crystal  space group  functional  remark  result  observed
BaSiO₃  R-3m  r2SCAN  -  κ_L along a at 300 K (BTE, r2SCAN) 3.33 W m-1 K-1; κ_ph(300 K) parallel to b from the Peierls–Boltzmann equation at the r²SCAN level 3.33 W m-1 K-1; κ_ph ∥ c (300 K, BTE, r2SCAN) 5.87 W m-1 K-1; Λ at κ_cum/κ_L = 0.5 (r2SCAN phonon BTE, 300 K) 25.8 nm; r2SCAN-BTE orientationally averaged lattice thermal conductivity at 300 K in the isotopically pure limit 4.19 W m-1 K-1; four-phonon scattering rate of heat-carrying phonons normalized to their total rate at 300 K (Boltzmann equation, r2SCAN functional) 5.8 %  -
NiPSe₃  C2/m  r2SCAN+rVV10  without scattering by spins  κ_L along a at 300 K (BTE, r2SCAN) 11.21 W m-1 K-1; κ_ph(300 K) parallel to b from the Peierls–Boltzmann equation at the r²SCAN level 10.36 W m-1 K-1; κ_ph ∥ c (300 K, BTE, r2SCAN) 2.34 W m-1 K-1; r2SCAN-BTE orientationally averaged lattice thermal conductivity at 300 K in the isotopically pure limit 7.89 W m-1 K-1; lattice thermal conductivity along the most conductive direction at 300 K (dispersion-corrected r2SCAN) 11.2 W m-1 K-1  -
scheelite-type YAsO₄  -  r2SCAN  -  κ_L along a at 300 K (BTE, r2SCAN) 13.02 W m-1 K-1; κ_ph(300 K) parallel to b from the Peierls–Boltzmann equation at the r²SCAN level 13.02 W m-1 K-1; κ_ph ∥ c (300 K, BTE, r2SCAN) 8.86 W m-1 K-1; Λ at κ_cum/κ_L = 0.5 (r2SCAN phonon BTE, 300 K) 29.3 nm; r2SCAN-BTE orientationally averaged lattice thermal conductivity at 300 K in the isotopically pure limit 11.64 W m-1 K-1; four-phonon scattering rate of heat-carrying phonons normalized to their total rate at 300 K (Boltzmann equation, r2SCAN functional) 3.0 %  -
Ga₂MoO₆  P4₂/mnm  r2SCAN  -  κ_L along a at 300 K (BTE, r2SCAN) 5.03 W m-1 K-1; κ_ph(300 K) parallel to b from the Peierls–Boltzmann equation at the r²SCAN level 5.03 W m-1 K-1; κ_ph ∥ c (300 K, BTE, r2SCAN) 4.23 W m-1 K-1; Λ at κ_cum/κ_L = 0.5 (r2SCAN phonon BTE, 300 K) 6.4 nm; r2SCAN-BTE orientationally averaged lattice thermal conductivity at 300 K in the isotopically pure limit 4.79 W m-1 K-1; four-phonon scattering rate of heat-carrying phonons normalized to their total rate at 300 K (Boltzmann equation, r2SCAN functional) 9.7 %  -
NiSi₃P₄  I-42m  r2SCAN  -  κ_L along a at 300 K (BTE, r2SCAN) 48.62 W m-1 K-1; κ_ph(300 K) parallel to b from the Peierls–Boltzmann equation at the r²SCAN level 48.62 W m-1 K-1; κ_ph ∥ c (300 K, BTE, r2SCAN) 41.94 W m-1 K-1; Λ at κ_cum/κ_L = 0.5 (r2SCAN phonon BTE, 300 K) 228.2 nm; r2SCAN-BTE orientationally averaged lattice thermal conductivity at 300 K in the isotopically pure limit 48.30 W m-1 K-1; four-phonon scattering rate of heat-carrying phonons normalized to their total rate at 300 K (Boltzmann equation, r2SCAN functional) 5.0 %  thermal conductivity = 10 W/(m K) (polycrystal, 300 K, PPMS thermal transport option)
Cd₂Sn₂Sb₃P  C2  r2SCAN+rVV10  without scattering by electrons  κ_L along a at 300 K (BTE, r2SCAN) 4.36 W m-1 K-1; κ_ph(300 K) parallel to b from the Peierls–Boltzmann equation at the r²SCAN level 4.49 W m-1 K-1; κ_ph ∥ c (300 K, BTE, r2SCAN) 4.34 W m-1 K-1; r2SCAN-BTE orientationally averaged lattice thermal conductivity at 300 K in the isotopically pure limit 4.43 W m-1 K-1; LTC in the direction of easiest heat flow at 300 K from the phonon Boltzmann equation at the r2SCAN level 4.49 W m-1 K-1  -
AlVTe2O8  P21/c  r2SCAN+D4  -  κ_L along a at 300 K (BTE, r2SCAN) 2.61 W m-1 K-1; κ_ph(300 K) parallel to b from the Peierls–Boltzmann equation at the r²SCAN level 3.77 W m-1 K-1; κ_ph ∥ c (300 K, BTE, r2SCAN) 3.56 W m-1 K-1; four-phonon scattering rate of heat-carrying phonons normalized to their total rate at 300 K (Boltzmann equation, r2SCAN functional) 7.0 %; Λ at κ_cum/κ_L = 0.5 (r2SCAN phonon BTE, 300 K) 33.8 nm; r2SCAN-BTE orientationally averaged lattice thermal conductivity at 300 K in the isotopically pure limit 3.18 W m-1 K-1  -
BeSiN2  Pmc21  r2SCAN  -  κ_L along a at 300 K (BTE, r2SCAN) 274.58 W m-1 K-1; κ_ph(300 K) parallel to b from the Peierls–Boltzmann equation at the r²SCAN level 141.38 W m-1 K-1; κ_ph ∥ c (300 K, BTE, r2SCAN) 168.17 W m-1 K-1; Λ at κ_cum/κ_L = 0.5 (r2SCAN phonon BTE, 300 K) 169.3 nm; r2SCAN-BTE orientationally averaged lattice thermal conductivity at 300 K in the isotopically pure limit 205.87 W m-1 K-1; four-phonon scattering rate of heat-carrying phonons normalized to their total rate at 300 K (Boltzmann equation, r2SCAN functional) 2.3 %  -
Y₆WO₁₂  R-3  r2SCAN  -  κ_L along a at 300 K (BTE, r2SCAN) 4.06 W m-1 K-1; κ_ph(300 K) parallel to b from the Peierls–Boltzmann equation at the r²SCAN level 4.06 W m-1 K-1; κ_ph ∥ c (300 K, BTE, r2SCAN) 5.41 W m-1 K-1; Λ at κ_cum/κ_L = 0.5 (r2SCAN phonon BTE, 300 K) 41.8 nm; r2SCAN-BTE orientationally averaged lattice thermal conductivity at 300 K in the isotopically pure limit 4.51 W m-1 K-1; four-phonon scattering rate of heat-carrying phonons normalized to their total rate at 300 K (Boltzmann equation, r2SCAN functional) 8.7 %  -
Ba₂ZnBi₂  Ibam  r2SCAN+rVV10  -  κ_L along a at 300 K (BTE, r2SCAN) 1.38 W m-1 K-1; κ_ph(300 K) parallel to b from the Peierls–Boltzmann equation at the r²SCAN level 1.08 W m-1 K-1; κ_ph ∥ c (300 K, BTE, r2SCAN) 1.56 W m-1 K-1; Λ at κ_cum/κ_L = 0.5 (r2SCAN phonon BTE, 300 K) 20.4 nm; r2SCAN-BTE orientationally averaged lattice thermal conductivity at 300 K in the isotopically pure limit 1.34 W m-1 K-1; four-phonon scattering rate of heat-carrying phonons normalized to their total rate at 300 K (Boltzmann equation, r2SCAN functional) 6.2 %  -
SrCaCoN2  C2/m  r2SCAN  without scattering by spins  κ_L along a at 300 K (BTE, r2SCAN) 5.03 W m-1 K-1; κ_ph(300 K) parallel to b from the Peierls–Boltzmann equation at the r²SCAN level 7.15 W m-1 K-1; κ_ph ∥ c (300 K, BTE, r2SCAN) 5.53 W m-1 K-1; r2SCAN-BTE orientationally averaged lattice thermal conductivity at 300 K in the isotopically pure limit 6.74 W m-1 K-1; LTC in the direction of easiest heat flow at 300 K from the phonon Boltzmann equation at the r2SCAN level 8.57 W m-1 K-1  -
NbOF₃  P2₁2₁2₁  r2SCAN  -  κ_L along a at 300 K (BTE, r2SCAN) 1.74 W m-1 K-1; κ_ph(300 K) parallel to b from the Peierls–Boltzmann equation at the r²SCAN level 2.75 W m-1 K-1; κ_ph ∥ c (300 K, BTE, r2SCAN) 1.75 W m-1 K-1; Λ at κ_cum/κ_L = 0.5 (r2SCAN phonon BTE, 300 K) 8.7 nm; r2SCAN-BTE orientationally averaged lattice thermal conductivity at 300 K in the isotopically pure limit 2.09 W m-1 K-1; four-phonon scattering rate of heat-carrying phonons normalized to their total rate at 300 K (Boltzmann equation, r2SCAN functional) 16.0 %  -
CuAu-ordered CuInS₂  -  r2SCAN  -  κ_L along a at 300 K (BTE, r2SCAN) 10.00 W m-1 K-1; κ_ph(300 K) parallel to b from the Peierls–Boltzmann equation at the r²SCAN level 10.00 W m-1 K-1; κ_ph ∥ c (300 K, BTE, r2SCAN) 8.54 W m-1 K-1; Λ at κ_cum/κ_L = 0.5 (r2SCAN phonon BTE, 300 K) 174.9 nm; r2SCAN-BTE orientationally averaged lattice thermal conductivity at 300 K in the isotopically pure limit 9.57 W m-1 K-1; four-phonon scattering rate of heat-carrying phonons normalized to their total rate at 300 K (Boltzmann equation, r2SCAN functional) 22.8 %  CuInS2 (chalcopyrite, I-42d): thermal conductivity = 3.7 W/(m K)
LaCrOS₂  Pnma  r2SCAN  without scattering by spins  κ_L along a at 300 K (BTE, r2SCAN) 5.13 W m-1 K-1; κ_ph(300 K) parallel to b from the Peierls–Boltzmann equation at the r²SCAN level 11.88 W m-1 K-1; κ_ph ∥ c (300 K, BTE, r2SCAN) 4.11 W m-1 K-1; r2SCAN-BTE orientationally averaged lattice thermal conductivity at 300 K in the isotopically pure limit 7.11 W m-1 K-1; LTC in the direction of easiest heat flow at 300 K from the phonon Boltzmann equation at the r2SCAN level 11.88 W m-1 K-1  -
LiMoO₂  P-1  r2SCAN  -  κ_L along a at 300 K (BTE, r2SCAN) 9.51 W m-1 K-1; κ_ph(300 K) parallel to b from the Peierls–Boltzmann equation at the r²SCAN level 8.13 W m-1 K-1; κ_ph ∥ c (300 K, BTE, r2SCAN) 4.22 W m-1 K-1; Λ at κ_cum/κ_L = 0.5 (r2SCAN phonon BTE, 300 K) 27.8 nm; r2SCAN-BTE orientationally averaged lattice thermal conductivity at 300 K in the isotopically pure limit 7.22 W m-1 K-1; four-phonon scattering rate of heat-carrying phonons normalized to their total rate at 300 K (Boltzmann equation, r2SCAN functional) 14.0 %  -
GaGe₂Si₄As  R3m  r2SCAN  -  κ_L along a at 300 K (BTE, r2SCAN) 49.78 W m-1 K-1; κ_ph(300 K) parallel to b from the Peierls–Boltzmann equation at the r²SCAN level 49.78 W m-1 K-1; κ_ph ∥ c (300 K, BTE, r2SCAN) 30.18 W m-1 K-1; Λ at κ_cum/κ_L = 0.5 (r2SCAN phonon BTE, 300 K) 287.5 nm; r2SCAN-BTE orientationally averaged lattice thermal conductivity at 300 K in the isotopically pure limit 47.54 W m-1 K-1; four-phonon scattering rate of heat-carrying phonons normalized to their total rate at 300 K (Boltzmann equation, r2SCAN functional) 7.0 %  -